First-principles data

Calculations on Ca$_3$OZn [Cmcm] with DFT (r2SCAN) yield a total magnetic moment per atom of 0.00 μB/atom.
Calculations on Cd$_5$Co$_4$Ni [P4/mmm] (gap: HSE06, wavelength: 365, period: 100, width: 30, height: 150) with Meep, on r²SCAN yield a wire-grid polarizer extinction ratio at 365 nm of 28.3 dB and a wire grid polarizer transmission (365 nm) of 66 %.
Calculations on La11Ru4Cd9 [Cmmm] with r²SCAN, from the optical spectrum yield a free-carrier plasma energy of 2.24 eV.
Calculations on Au$_2$LaY [Amm2] with DFT (r2SCAN) yield a B$_0$ of 79 GPa.
Calculations on Ga$_3$NiZr$_2$ [Cm] with DFT (r2SCAN) yield a lowest principal value of ρ$_e$-ph at room temperature from r2SCAN with any correction for spin-orbit interaction of 30.22 μΩ cm.
Calculations on AlDy$_3$S$_6$ [Cmc2$_1$] with DFT (r2SCAN) yield an elastic shear modulus of 34 GPa and a Young's modulus of 88 GPa.
Calculations on 1T'-TaTe$_2$ [C2/m] with r²SCAN+rVV10 yield a formation enthalpy of -0.43 eV atom⁻¹.
With r²SCAN+U, we obtain for double perovskite CoO$_6$Sr$_2$Te a maximum local moment m$_{max}$ of 2.61 μB, a saturation magnetisation μ_0M_s of 0.00 T and an energy gain of the FM state over the most stable alternative spin configuration of -13 meV per magnetic atom. Experimentally, it has an ordered moment of 2.15 μB (for Co, 2.9 K, neutron powder diffraction).
With hybrid DFT (HSE06), we obtain for GeRa$_2$ [Pnma] a calculated bandgap energy of 0.00 eV.
Calculations on tetragonal RhU2C2 [I4/mmm] with r²SCAN, quasi-harmonic to first order yield a r²SCAN orientation-averaged coefficient of linear thermal expansion at room temperature of 6.8 ppm/K, an average linear thermal expansion coefficient from 300 to 1000 K calculated with r2SCAN of 7.5 ppm/K, a r2SCAN Grüneisen parameter γ at room temperature of 1.34 and a thermal pressure coefficient αK_T at room temperature calculated with r²SCAN of 3.24 MPa/K.
With perturbation theory (r²SCAN), we obtain for La3AlTe6 [Cmc21] a high-frequency dielectric constant ε$_∞$ used in the AMSET calculation of 8.0.
Calculations on AuCu$_4$Th [F-43m] with anisotropic Eliashberg theory in r²SCAN yield an anisotropic Migdal–Eliashberg critical temperature T$_c$ calculated with r²SCAN of 0.0 K.
Calculations on Ba$_2$O$_8$Ru$_3$ [C2/m] with harmonic phonons (r²SCAN, with PBEsol+U's Born charges) yield a lowest optical phonon frequency ω$_{opt}$(Γ) in r2SCAN (< 0 if imaginary) of 100 1/cm, a maximum Γ-point phonon frequency ω$_{max}$ (r²SCAN, no non-analytic term correction) of 618 1/cm, a lowest r2SCAN vibrational frequency among modes that double the unit cell (negative for an imaginary mode) of 45 1/cm, a r²SCAN minimum phonon frequency (negative if imaginary, otherwise set to 0) of 0 1/cm, a maximum phonon frequency (r2SCAN) of 637 1/cm and an average phonon frequency ⟨ω⟩ calculated with r2SCAN of 328 1/cm.
With Meep, on r²SCAN with the gap of HSE06, we obtain for CdO$_6$Pb$_2$Te [C2/c] a metalens zone efficiency at 633 nm of 44 %.
Calculations on C$_4$LaN$_8$RbSi (110) [I-4] with r²SCAN+rVV10 (remark: perhaps lowered by a distortion) yield a surface formation energy of 0.72 J/m2.
With DFT (r2SCAN), we obtain for NaInSn2 [P212121] a V/N of 30.0 Å^3/atom.